formula & symmetry & system & functional & result & measured \\
\hline
YGaAl2N4 & P3m1 & - & rSCAN & formation enthalpy -1.22 eV/atom & - \\
tetragonal calcium titanate & I4/mcm, No. 140 & (001) biaxial strain, ε = +2% & PBE & E(ε) − E(0) 8.002 meV per atom; average of the two in-plane principal stresses (tension taken as positive) 5.545 GPa & - \\
WHfO$_4$ & Pc, No. 7 & pressure: 7.5 GPa & PBEsol & unit cell dimension a 4.948 Å; b 4.972 Å; lattice parameter c 5.237 Å; ρ$_{calc}$ 11.25 g/cc; average distance from each atom to its closest neighbor 2.022 Å; average distance from the W site to its 7 nearest neighbors 2.055 Å & - \\
NaCl-type cupric oxide & - & - & SevenNet-l3i5 (machine-learned potential) & cell volume per atom 9.5 Å³/atom & CuO (C2/c): volume 10.11 Å³/atom (diffraction) \\